First-principles data

Calculations on Al2LaO6Sc [P-3m1, no. 164] (+0.5% uniaxial strain along [11-20]) with G0W0+BSE (remark: doubtful) yield a binding energy of the lowest Q = 0 exciton of 0.635 eV and a lowest bright exciton energy of 4.990 eV.
Calculations on LiLuNiSn [F-43m, no. 216] with PBEsol yield a harmonic average of the effective mass of holes over crystal directions of 0.284 m0, a G_VRH of 67.32 GPa, a Young's modulus E in the Hill approximation of 163.5 GPa, a stiffness matrix element C11 of 167.2 GPa and a stiffness matrix element C12 of 59.62 GPa.
Calculations on NaCl-type zinc sulphide (-0.8% biaxial strain in the (001) plane) with PBEsol yield a DOS within ~0.2 eV of EF of 0.233 states/eV per atom, an average Fermi velocity of 3.688 10⁵ m/s, an energy relative to the unstrained structure of 1.261 meV per atom and an average in-plane stress (σxx + σyy)/2 (tensile > 0) of -1.384 GPa.
Calculations on BrPPo [P3m1, no. 156] with TASK yield a harmonic average of the effective mass of holes over crystal directions of 0.287 m0.
With HSE06, we obtain for FeO6Sr2Ta [Fm-3m, no. 225] a calculated band-gap energy of 2.82 eV. Experimentally, FeO6Sr2Ta (alloy, Pnma) has a band gap of 2.08 eV (nanostructure, diffuse reflectance).
Calculations on ordered LuW0.5Mo0.5 [P4mm, no. 99] (on the lattice of Sc2WMo) with SCAN yield a DOS within ~0.2 eV of EF of 0.684 states/eV per atom and an average Fermi velocity of 3.997 10⁵ m/s.
With r2SCAN, we obtain for O3SnZr [Amm2, no. 38] (+1% biaxial strain in the (010) plane) a harmonic average of the effective mass of holes over crystal directions of 0.598 m0, an energy relative to the unstrained structure of 1.439 meV per atom and an average in-plane stress (σxx + σyy)/2 (tensile > 0) of 1.802 GPa.
Calculations on Mg2CdSnO4 [Imm2] with PBEsol yield a harmonic average of the effective mass of holes over crystal directions of 0.443 m0.
Calculations on CaCuO2 [P21/m, no. 11] (at 4 GPa) with HSE06 yield a calculated band-gap energy of 0.00 eV. In the lab, CaCuO2 (P4/mmm) at ambient pressure shows a band gap of 1.5 eV.
With vdW-DF2, we obtain for CoFe5Rh2 [P4/mmm, no. 123] a DOS within ~0.4 eV of EF of 0.956 states/eV per atom, a spin polarisation near the Fermi level of -42.45 % and a maximum site-projected spin moment of 2.783 μB.
With PBEsol, we obtain for Fe2Pt7 [Fmmm, no. 69] a DOS within ~0.2 eV of EF of 0.820 states/eV per atom, a spin polarisation near the Fermi level of -14.27 %, a G_VRH of 99.68 GPa, a Young's modulus E in the Hill approximation of 265.1 GPa, a maximum site-projected spin moment of 3.135 μB and a Hill-averaged Poisson ratio of 0.330.
With HSE06, we obtain for Cu3Ti2 [P4/nmm, no. 129] an atomic volume of 13.7 Å³/atom. When it is measured, the volume is 13.67 Å³/atom (diffraction).
Calculations on F6FeNb [Fm-3m, no. 225] (spins alternating (001) planes) with PBEsol yield a mass density of 3.410 g/cm^3 and an average nearest-neighbor distance ⟨dNN⟩ of 1.966 angstrom.
With PBEsol+DMFT, we obtain for MnNi12Pd3 [P4/mmm, no. 123] a calculated band-gap energy of 0.00 eV.
With r²SCAN+D3(BJ), we obtain for C14N2H6SeS [P1, no. 1] (at 4.5 GPa) a distance from Se to its farthest first-shell neighbor of 1.889 angstrom and a volumetric strain of -17.72 %.
With LDA, we obtain for NaRhS2 [P-3m1, no. 164] an atomic volume of 17.1 Å³/atom.
With r2SCAN, we obtain for CoGaGe [P4/nmm, no. 129] an E_f of -0.16 eV per atom.
With r2SCAN, we obtain for Pb4S4SnTe [I4mm, no. 107] a lattice parameter a of 4.250 angstrom, a length of lattice vector c of 31.95 angstrom, a mass density of 6.924 g/cm^3, an average nearest-neighbor distance ⟨dNN⟩ of 2.832 angstrom, a minimum first-shell coordination distance d_min of Te of 3.148 angstrom and a distance from Te to its farthest first-shell neighbor of 3.206 angstrom.
With SOGGA11, we obtain for CrMn2O6Zn [R3, no. 146] a magnetic moment of 0.40 μB/atom.
Calculations on Ca2S6SnZr [P21/c, no. 14] (+0.8% biaxial strain in the (001) plane) with PET-OMat-S (machine-learned potential) yield an atomic volume of 22.8 Å³/atom.
With GW (G₀W₀@r²SCAN), we obtain for As2GaIn4P3 [Cm, no. 8] a calculated band-gap energy of 1.16 eV.
Calculations on Sc3P2Bi [P63/mmc] (-1.5% uniaxial strain along [0001]) with PBEsol (remark: doubtful: the average over energy may be far from the value at the Fermi level itself, and can even change the other way) yield a DOS within ~0.4 eV of EF of 0.394 states/eV per atom.
With rVV10, we obtain for C17H15NO4 [P1, no. 1] (-1% biaxial strain in the (001) plane) (remark: doubtful: the result may have an error that comes from the set-up or the analysis) a distance from C to its farthest first-shell neighbor of 1.518 angstrom.
Calculations on AuCdF5 [P-1, no. 2] (-0.75% biaxial strain in the (001) plane) with evGW0@r²SCAN yield a calculated band-gap energy of 6.51 eV.
Calculations on Co5CuNi [I4mm, no. 107] with PBEsol yield a DOS within ~0.2 eV of EF of 1.034 states/eV per atom, a spin polarisation near the Fermi level of -69.19 % and a maximum site-projected spin moment of 1.672 μB.
Calculations on Ir5Si3 [Cmmm, no. 65] with optB88-vdW yield a DOS within ~0.2 eV of EF of 0.282 states/eV per atom.
With PBEsol+D3(BJ), we obtain for H3Se2 [P1, no. 1] (at 4 GPa) a calculated band-gap energy of 1.74 eV.
With MS2, we obtain for Cd6S2SeTe3 [Cm] (+1% biaxial strain in the (001) plane) a harmonic average of the effective mass of holes over crystal directions of 0.229 m0, an energy relative to the unstrained structure of 0.837 meV per atom and an average in-plane stress (σxx + σyy)/2 (tensile > 0) of 0.511 GPa.
With r2SCAN, we obtain for Ag6Al5Ti [Cmmm, no. 65] (on the lattice of TiRu6Al5) a DOS within ~0.4 eV of EF of 0.413 states/eV per atom.
With PBEsol, we obtain for ordered ScTe0.5S0.5 [R3m, no. 160] (-1% biaxial strain in the (10-10) plane) an energy relative to the unstrained structure of 2.431 meV per atom and an average in-plane stress (σxx + σyy)/2 (tensile > 0) of -1.852 GPa.
Calculations on magnesium hexafluorogermanate [P-31c, no. 163] (on the lattice of MgTiF6) with PBEsol yield a median energy of optical transitions of 14.14 eV.
With PBEsol, we obtain for AlIr2SnZr2 [P-6m2, no. 187] an E_f of -0.72 eV per atom.